DFT results

At the DFT (r2SCAN) level, Ti2Mn2VNiAl2 (space group P-4m2) shows a V/N of 14.1 A^3/atom.
According to DFT-PBEsol, MgHf2O5 (space group Cmcm, orthorhombic) has a calculated Eg of 4.84 eV.
According to RPA@r2SCAN, AlAgF6 (space group R-3, rhombohedral) (remark: doubtful: a missing or small moment may come from starting with too little spin, or none) has an enthalpy of formation of -2.22 eV/atom.
According to rSCAN, LiBSe2 (space group I-42d) (-1.5% uniaxial strain along [001], other dimensions held) has a strong optical absorption onset E_onset at 10 μm⁻¹ of 4.180 eV, an optical reflectivity at a wavelength of 589 nm of 20.07 %, an index of refraction at 589 nm of 2.623, an imaginary part of the refractive index at 589 nm of 0.000, an index of refraction at 193 nm of 2.669 and an imaginary part of the refractive index at 193 nm of 2.465.
According to DFT-PBEsol, BeCd2SSe2 (space group Imm2, orthorhombic) (remark: without LO-TO splitting) has a maximum zone-center phonon frequency (no LO-TO splitting) of 486 cm-1.
According to evGW0@r2SCAN, W3MoO12 (space group I4mm) (+2.4% uniaxial strain along [100], other dimensions held) (remark: doubtful) has an imaginary part of the refractive index at 589 nm of 0.173.
At the DFT-PBEsol level, NiAgGe2 (space group P21/m, monoclinic) shows a bulk modulus K of 106 GPa.
According to hybrid DFT (HSE06), Ba2FePbO6 (space group Fm-3m, cubic) (at 3 GPa) (remark: not the ground state) has a magnetic moment per atom of 0.40 μB/atom.
According to DFT-PBEsol, Ta2WMoN4 (space group P3m1) (at 8 GPa) has a density of states N(E) averaged over approximately EF ± 0.2 eV of 0.291 states/eV per atom.
According to vdW-DF-cx, tin(IV) sulfide (space group R-3m, rhombohedral) (on the lattice of SnSe2) has a c11 of 76.14 GPa, a c12 of 11.60 GPa, a c13 of 0.14 GPa, a c33 of 0.29 GPa and a c44 of 5.47 GPa.
At the PET-OMat-S (machine-learned potential) level, IrPt4Al5 (space group P4/mmm, tetragonal) shows a bulk modulus K of 189 GPa.
At the BLYP level, HfTa3Cr4 (space group P4/mmm) shows a calculated Eg of 0.00 eV.
According to DFT (r2SCAN), BaCaIr3Rh (space group R-3m) has an enthalpy of formation of -0.29 eV/atom.
At the MACE-MPA-0 (machine-learned potential) level, Y3RhZn2 (space group P4/mmm, tetragonal) shows a bulk modulus K of 69 GPa.
Measurements on unstrained CrN (cubic, Fm-3m) find a density of 6.14 g/cm³ (theoretical density). At the DFT-PBEsol level, chromium mononitride (space group I4/mmm, tetragonal) (-1% uniaxial strain along [100]) shows a lattice constant c of 4.062 Å, a D_calc of 6.522 g/cm^3, an average nearest-neighbor distance of 2.031 Å, a min. Cr–1NN distance of 2.031 Å, a distance from chromium to the furthest atom in its first coordination sphere of 2.034 Å and a mean transverse strain ε_trans of 0.280 %.
At the DFT-PBEsol level, IrCu4Ag (space group P3m1, trigonal) (+3% uniaxial strain along [11-20], other dimensions held) shows a strain energy per atom of 9.202 meV per atom and a σ (uniaxial, tension positive) of 7.334 GPa.
According to hybrid DFT (HSE06), lanthanum orthoferrite (space group P4mm, tetragonal) has a strong optical absorption onset E_onset at 10 μm⁻¹ of 3.838 eV, an optical reflectivity at a wavelength of 589 nm of 16.11 %, an index of refraction at 589 nm of 2.341, an imaginary part of the refractive index at 589 nm of 0.000, an index of refraction at 193 nm of 2.304 and an imaginary part of the refractive index at 193 nm of 1.851.
At the r2SCAN+D3(BJ) level, ZrV3S5Te3 (space group P3m1, trigonal) shows a magnetic moment per atom of 0.31 μB/atom.
Measurements on unstrained SnSe (Pnma) find a hole mass of 0.35 m_e (photoemission). At the r2SCAN+rVV10 level, α-tin monoselenide (space group Pnma, orthorhombic) (+2.25% shear strain between [010] and [001]) shows a hole effective mass mh* harmonically averaged over directions of 0.314 mₑ, a strain energy per atom of 1.487 meV per atom and a shear component of the stress tensor of 0.773 GPa.
According to r2SCAN-L, SnGeIn4Se8 (space group R3m, rhombohedral) has an optical reflectivity at a wavelength of 589 nm of 31.51 %, an index of refraction at 589 nm of 3.324, an imaginary part of the refractive index at 589 nm of 0.846, an index of refraction at 193 nm of 1.277 and an imaginary part of the refractive index at 193 nm of 2.048.
According to DFT (r2SCAN), Hf3Si3N8 (space group C2, monoclinic) (+1% biaxial strain in the (001) plane) has a calculated smallest valence-to-conduction band gap at the same k-point of 2.326 eV.
According to AM05, NiAuPd3In (space group P-6m2) has a calculated Eg of 0.00 eV.
At the rigid-ion Morse (force field) level, CaZn2O3 (space group I-4m2, tetragonal) (remark: without LO-TO splitting) shows a maximum zone-center phonon frequency (no LO-TO splitting) of 611 cm-1.
When SeO2 (P42/mbc) is measured, the volume is 14.65 Å³/atom (173 K, diffraction). According to r2SCAN+D3(BJ), selenium(IV) oxide (space group P42/mbc, tetragonal) has a V/N of 14.5 A^3/atom.